Within r2SCAN, Ca2EuO6Sb in R3 (remark: the magnetic order is undecided) is found to have a net magnetic moment μ of 0.60 Bohr magnetons per atom.
B4Ga2O11Sr2 in P-1 was studied in r2SCAN, where its E_form equals -2.66 eV atom⁻¹.
Within vdW-DF-cx, 1T-NbSe2 is found to have a cell volume per atom of 21.1 Å³/atom. When NbSe2 (P-6m2) is measured, the volume is 22.24 Å³/atom (diffraction).
BaNa2O6Si2 in P2_1 was studied in r2SCAN, where its calculated band gap equals 5.03 eV.
GeI6Pd in R-3 was studied in HSE06, where its calculated band gap equals 0.30 eV.
Within r²SCAN+rVV10, CaNi4P2 in P4_2/mnm is found to have an E_form of -0.73 eV atom⁻¹.
Within r2SCAN, Ag3Er3Sb4 in I-43d is found to have a cell volume per atom of 24.0 Å³/atom.
Within r²SCAN+rVV10, CN2Zn in R-3m is found to have a calculated band gap of 2.50 eV. Experimentally, CN2Zn (I-42d) has a band gap of 4.32 eV (indirect gap).
Within r²SCAN+U, Li2Ti3O6 in Cmc21 is found to have an E_form of -2.92 eV atom⁻¹.
Cl3GeKSr3 in I4mm was studied in HSEsol, where its calculated minimum direct band gap equals 0.88 eV, its crystal density equals 3.28 g/cm³ and its signed distance to the hull of all other phases (positive above) equals 74 meV/atom.
Within PBE, BIrPrPt in P3_212 is found to have an E_form of -0.74 eV atom⁻¹.
Within LAK, RbZn4P3 in R-3m is found to have a crystal density of 4.28 g/cm³ and a signed distance to the hull of all other phases (positive above) of -11 meV/atom.
La2O6TiV in R-3 was studied in r2SCAN, where its E_form equals -3.45 eV atom⁻¹.
Within r²SCAN+U, MnNiO7P2 in C2 is found to have a cell volume per atom of 10.9 Å³/atom.
Within r²SCAN+rVV10, GeO4V in I4_1md is found to have a crystal density of 5.47 g/cm³, a signed distance to the hull of all other phases (positive above) of 3 meV/atom and an E_coh of 5.69 eV atom⁻¹.
Within r²SCAN+rVV10, ordered Sr0.5Ca0.5PSe3 in R3 is found to have a net magnetic moment μ of 0.00 Bohr magnetons per atom.
H7Ti4 in P-43m was studied in the RPA on formation and cohesion (on PBE's orbitals), where its RPA cohesive energy equals 3.55 eV atom⁻¹ and its formation energy from exact exchange plus RPA correlation (EXX+RPA) equals -0.45 eV atom⁻¹.
Within r²SCAN+U, KLiMn2O5 in P1 is found to have a crystal density of 3.51 g/cm³.
Within HSE06, BiRhSe in P213 is found to have a calculated minimum direct band gap of 1.02 eV.
Within PBE, Cl2NbSe2 in P-1 is found to have a crystal density of 3.84 g/cm³, a signed distance to the hull of all other phases (positive above) of 12 meV/atom and an E_coh of 3.99 eV atom⁻¹.
BrC6Li in P-6 was studied in r²SCAN+rVV10, where its cell volume per atom equals 13.8 Å³/atom.
Within HSE06, Ba2BrO7Si2V in P4bm is found to have a calculated minimum direct band gap of 3.56 eV and a crystal density of 4.73 g/cm³.
AgF6Pd in P-1 was studied in r2SCAN, where its largest local moment equals 0.55 μ_B and its saturation magnetisation μ_0M_s equals 0.11 T.
Within r2SCAN, BaAg6O8 in Fm-3m is found to have a crystal density of 5.83 g/cm³, an E_coh of 3.28 eV atom⁻¹ and a Fermi-level density of states of 0.529 per eV per atom.